First-principles data

## Zn4SiGe3N8 (P1), uniaxial strain ε = -1.2% along [010]
r2SCAN results
maximum distance from Si to its first-shell neighbors: 1.775 Å
average strain perpendicular to the loading direction: 0.296 %

## NiZr3Si4 (Pm)
SevenNet-0 (machine-learned potential) results
atomic volume: 16.9 Å³ per atom

## HgAgPS3 (Cc)
PET-OMAD-S (machine-learned potential) results
atomic volume: 21.0 Å³ per atom

## Ge3BiGaTe6 (R3m), +1.2% biaxial strain in the (0001) plane
rev-vdW-DF2 results
remark: doubtful: the average over energy may be far from the value at the Fermi level itself, and can even change the other way
density of electronic states g(E) within roughly 0.4 eV on either side of the Fermi level: 0.378 states/eV per atom

## SrBrI (P3m1)
optB88-vdW results
G_H: 7.23 GPa
VRH-averaged elastic modulus E: 18.59 GPa
C11: 31.10 GPa
C12: 9.51 GPa
C13: 9.38 GPa

## ZnMg3O4 (C2/m), (001) plane strained biaxially by -1.2%
vdW-DF-C09 results
calculated band gap: 3.38 eV

## CuNi (Pm-3m)
PET-OMat-S (machine-learned potential) results
C11: 174.3 GPa
C12: 174.2 GPa
C44: 128.3 GPa

## TlGaSeTe (Fmmm), +0.8% uniaxial strain along [100]
PBEsol results
strain-induced change in total energy: 0.353 meV/atom
uniaxial stress σ (positive in tension): 0.559 GPa

## α-NaS (P-62m), uniaxial strain ∥ [1-100]: -3%, transverse dimensions constant
PBE+D4 results
conduction-band effective mass: 0.38 m₀

## antifluorite Li2S, (110) plane strained biaxially by +3.6%
PBE results
remark: without LO-TO splitting
highest phonon wavenumber at q = 0 (without LO–TO splitting): 366 1/cm
measured: unstrained Li2S (Fm-3m): highest zone-centre phonon = 373 cm⁻¹ (powder, Raman spectroscopy)

## 1T-TiSe2 (P-3m1)
optB88-vdW results
formation energy: -1.17 eV/atom

## Bi4Zn5Mg (P-42m)
PET-OMat-S (machine-learned potential) results
formation energy: 0.20 eV/atom